How well do first-principles methods describe antifluorite Be2B (Fm-3m)?

Shear modulus: expt.: 123 GPa (ceramic, ultrasonic velocity); 130 GPa (ceramic, contains BeO and BeB2 impurities, some porosity) | calculated: DFT (PBE) 113 GPa; HSEsol 110 GPa; vdW-DF-cx 113 GPa; HSE06 hybrid DFT 109 GPa; PBE0 101 GPa; r2SCAN meta-GGA 120 GPa; SCAN 117 GPa; PET-OMAD-S (machine-learned potential) 134.7 GPa; BLYP 114 GPa; BEEF-vdW 110 GPa; r2SCAN+D4 121 GPa; DFT-LDA 119 GPa; revTPSS 113 GPa; B3LYP 103 GPa
Formation energy: expt.: -16.7 kcal/mol, or -0.241 eV/atom (formation enthalpy, 298 K) | calculated: DFT-LDA 0.047 eV/atom; DFT (PBEsol) 0.052 eV/atom; PBE+D3 0.059 eV/atom; HSEsol 0.094 eV/atom; B3LYP 0.017 eV/atom; revPBE 0.041 eV/atom; HSE06 hybrid DFT 0.087 eV/atom; HSE06+D3 0.106 eV/atom; vdW-DF3-opt2 0.018 eV/atom; vdW-DF2 0.002 eV/atom; SCAN 0.045 eV/atom; r2SCANh 0.079 eV/atom; PBE0 0.109 eV/atom; DFT (PBE) 0.042 eV/atom
Volume: expt.: 8.49 Å³/atom (diffraction) | calculated: vdW-DF3-opt2 7.89 Å³/atom; revTPSS 7.89 Å³/atom; optB88-vdW 7.94 Å³/atom; rev-vdW-DF2 7.92 Å³/atom; DFT (PBEsol) 7.87 Å³/atom; DFT-LDA 7.63 Å³/atom; rVV10 7.93 Å³/atom; DFT (PBE) 7.95 Å³/atom; PBE0 7.89 Å³/atom; vdW-DF2 7.98 Å³/atom; r2SCAN0 7.91 Å³/atom; PBE+D3 7.63 Å³/atom; HSE06 hybrid DFT 7.9 Å³/atom; r2SCAN meta-GGA 7.96 Å³/atom
Density: expt.: 1.89 g/cm³ (cubic) | calculated: DFT (PBEsol) 2.03 g/cm³; DFT (PBE) 2.01 g/cm³; r2SCAN meta-GGA 2.01 g/cm³
Bulk modulus: expt.: 152 GPa (ceramic, contains BeO and BeB2 impurities, some porosity); 126 GPa (ceramic, ultrasonic velocity); 124 GPa (298 K, adiabatic) | calculated: DFT (PBEsol) 149 GPa; RPA, on the r2SCAN structure 146 GPa; PBEsol, Reuss's bound at 300 K, on the crystal relaxed again in that 140 GPa; revPBE 142 GPa; optB88-vdW 147 GPa; LAK 150 GPa; DFT-LDA 157 GPa; AM05 150 GPa; r2SCAN+D3 152 GPa; HSE06 hybrid DFT 151 GPa; DFT (PBE) 147 GPa; r2SCAN meta-GGA 148 GPa; PBE+D3 156 GPa; PBE0 152 GPa
Lattice constant a: expt.: 4.67 Å (cubic); 4.661 Å (fluorite type); 4.672 Å (CaF2 type) | calculated: rVV10 4.565 Å; r2SCAN meta-GGA 4.571 Å; DFT-LDA 4.506 Å; AM05 4.555 Å; DFT (PBEsol) 4.553 Å; r2SCANh 4.566 Å; PBE0 4.558 Å; SCAN 4.565 Å; optB86b-vdW 4.57 Å; DFT (PBE) 4.57 Å; BEEF-vdW 4.567 Å; HSE06 hybrid DFT 4.56 Å; r2SCAN+D4 4.557 Å; revTPSS 4.558 Å